We ran GGA-PBE on CuGaO2 (Pna21) and found that its density is 5.567 g/cc, its mean nearest-neighbour (NN) spacing is 1.897 angstrom, its a-axis length is 5.455 angstrom, its cell length b is 6.587 angstrom, its lattice parameter c is 5.488 angstrom and its average Cu-site bond length (4 nearest neighbors) is 2.200 angstrom. Measurements on it find a = 5.46, b = 6.61, c = 5.274 Å (293 K, synchrotron powder X-ray diffraction, on the paper's own axes). Measurements on CuGaO2 (R-3m) find a density of 6.034 g/cm³ (X-ray).
We ran GGA-PBEsol on Ge<sub>2</sub>Sc<sub>2</sub>Te<sub>5</sub> (P-3m1, No. 164) and found that its density is 5.847 g/cc, its mean nearest-neighbour (NN) spacing is 2.884 angstrom, its a-axis length is 4.120 angstrom, its lattice parameter c is 16.87 angstrom and its average Sc-site bond length (6 nearest neighbors) is 2.928 angstrom.
When fluorite-type chromium dioxide is calculated with GGA-PBEsol, the density is 5.534 g/cc, the mean nearest-neighbour (NN) spacing is 2.015 angstrom, the a-axis length is 4.654 angstrom and the average Cr-site bond length (8 nearest neighbors) is 2.015 angstrom. Experiment gives CrO2 (P42/mnm) a density of 4.9 g/cm³.
We ran r²SCAN on CuIn (Pm-3m) and found that its density is 8.697 g/cc, its mean nearest-neighbour (NN) spacing is 2.807 angstrom, its a-axis length is 3.241 angstrom and its shortest Cu nearest-neighbor distance is 2.807 angstrom.
When CsCl-type CaPd is calculated with GGA-PBEsol, the density is 5.809 g/cc, the mean nearest-neighbour (NN) spacing is 3.007 angstrom, the a-axis length is 3.473 angstrom and the average Pd-site bond length (8 nearest neighbors) is 3.007 angstrom. Experimentally, CaPd (Pm-3m) has a = 3.518 Å (cP2).
We ran GGA-PBE on Sn<sub>2</sub>GeSe<sub>3</sub> (P-3m1, No. 164) and found that its density is 5.837 g/cc, its mean nearest-neighbour (NN) spacing is 2.939 angstrom, its a-axis length is 4.181 angstrom, its lattice parameter c is 10.28 angstrom and its average Se-site bond length (6 nearest neighbors) is 2.961 angstrom.
We ran r²SCAN on InGaTe2 (I222) and found that its density is 5.890 g/cc, its mean nearest-neighbour (NN) spacing is 2.886 angstrom, its a-axis length is 6.990 angstrom, its cell length b is 8.367 angstrom, its lattice parameter c is 8.478 angstrom and its average Te-site bond length (2 nearest neighbors) is 2.741 angstrom.
When IrPdNi2Ge4 (Pm, no. 6) is calculated with DFT-LDA, the density is 10.38 g/cc, the mean nearest-neighbour (NN) spacing is 2.368 angstrom, the a-axis length is 5.371 angstrom, the cell length b is 3.499 angstrom, the lattice parameter c is 6.014 angstrom and the lattice angle β of the conventional cell is 90.20 deg.
When Hg5S4Se (Immm) is calculated with GGA-PBE, the density is 9.032 g/cc, the mean nearest-neighbour (NN) spacing is 2.760 angstrom, the a-axis length is 3.929 angstrom, the cell length b is 5.725 angstrom, the lattice parameter c is 19.78 angstrom and the average Hg-site bond length (6 nearest neighbors) is 2.813 angstrom.
When AlGa<sub>2</sub>N<sub>3</sub> (Cm, No. 8) is calculated with GGA-PBEsol, the density is 5.214 g/cc, the mean nearest-neighbour (NN) spacing is 1.916 angstrom, the a-axis length is 11.62 angstrom, the cell length b is 3.158 angstrom, the lattice parameter c is 7.494 angstrom and the lattice angle β of the conventional cell is 105.1 deg.
When rock-salt hafnium monoboride is calculated with GGA-PBEsol, the density is 11.43 g/cc, the mean nearest-neighbour (NN) spacing is 2.396 angstrom, the a-axis length is 4.791 angstrom and the average B-site bond length (6 nearest neighbors) is 2.396 angstrom. As measured, it has a density of 12.8 g/cm³ (cubic) and a = 4.62 Å (NaCl type).
We ran GGA-PBEsol on AuScSe<sub>2</sub> (P3m1, No. 156) and found that its density is 6.747 g/cc, its mean nearest-neighbour (NN) spacing is 2.589 angstrom, its a-axis length is 4.273 angstrom, its lattice parameter c is 6.225 angstrom and its average Sc-site bond length (4 nearest neighbors) is 2.624 angstrom.